Simulation summary

At the HSE06 level, CdMgTe₂ (I4̄2d, No. 122) shows a calculated smallest direct band-gap energy E_g,dir of 2.45 eV and a calculated SOC-corrected band gap of 2.16 eV.
According to HSE06, IrCrTeO₆ (P4₂nm, No. 102) has a calculated smallest direct band-gap energy E_g,dir of 1.81 eV, a ρ_calc of 8.09 g/cc and an energy above the convex hull of competing phases of 37 meV atom⁻¹.
At the HSE06 level, ZnAg₂SiSe₄ (I4̄, No. 82) shows a calculated smallest direct band-gap energy E_g,dir of 1.98 eV.
According to PBE0, NbZrAcO₆ (P2₁/c, No. 14) has a calculated smallest direct band-gap energy E_g,dir of 6.32 eV and a ρ_calc of 6.42 g/cc.
At the HSE06 level, Ag₂Dy₂Ba₃O₅Te₂ (Cmc2₁, No. 36) (remark: 4f levels left out) shows a calculated smallest direct band-gap energy E_g,dir of 2.64 eV.
At the HSE06+D3 level, TiOBr2 (Imm2) shows a calculated smallest direct band-gap energy E_g,dir of 2.77 eV, a calculated SOC-corrected band gap of 2.57 eV, a ρ_calc of 4.36 g/cc and an energy above the convex hull of competing phases of 93 meV atom⁻¹. Measurements on TiOBr2 (phase not stated) find a density of 3.42 g/cm³ (293 K).
According to HSE06, Ga₃LiAs₂Se₂ (P4̄m2, No. 115) has a calculated smallest direct band-gap energy E_g,dir of 1.72 eV.
According to HSE06, chalcopyrite BeCN₂ (spin-unpolarized) has a calculated smallest direct band-gap energy E_g,dir of 5.18 eV and a ρ_calc of 3.38 g/cc.
According to HSE06+D3, AlNOF₄ (P2₁, No. 4) has a calculated smallest direct band-gap energy E_g,dir of 4.94 eV and a ρ_calc of 2.78 g/cc.
At the r²SCAN+U level, Rh₂CoO₄ (P2₁/m, No. 11) shows a calculated smallest direct band-gap energy E_g,dir of 0.99 eV.
According to HSE06, scheelite-type W₂BiNaO₈ (I4̄, No. 82) has a calculated smallest direct band-gap energy E_g,dir of 4.74 eV. Experimentally, W2BiNaO8 (alloy, I41/a) has a band gap of 3.6 eV (10 K, optical transmission).
At the HSE06 level, Li3Nb4Ru3RhGe4 (P-43m) shows a calculated smallest direct band-gap energy E_g,dir of 1.90 eV and a ρ_calc of 8.28 g/cc.
According to HSE06, B1 YN has a calculated smallest direct band-gap energy E_g,dir of 1.54 eV, a calculated SOC-corrected band gap of 1.06 eV, a ρ_calc of 5.87 g/cc and an energy above the convex hull of competing phases of -306 meV atom⁻¹. Experiment gives YN (Fm-3m) a smallest direct gap of 1.45 eV (powder, optical absorption edge), a band gap of 1.5 eV and a density of 5.89 g/cm³ (X-ray density).
According to HSE06, RbSbF4 (Ama2) has a calculated smallest direct band-gap energy E_g,dir of 5.94 eV.
According to HSE06, Cd₃SrO₄ (R3̄c, No. 167) has a calculated smallest direct band-gap energy E_g,dir of 1.13 eV and an energy above the convex hull of competing phases of 41 meV atom⁻¹.
According to HSE06, Dy2Si2O7 (P-1) (remark: 4f levels left out) has a calculated smallest direct band-gap energy E_g,dir of 6.61 eV.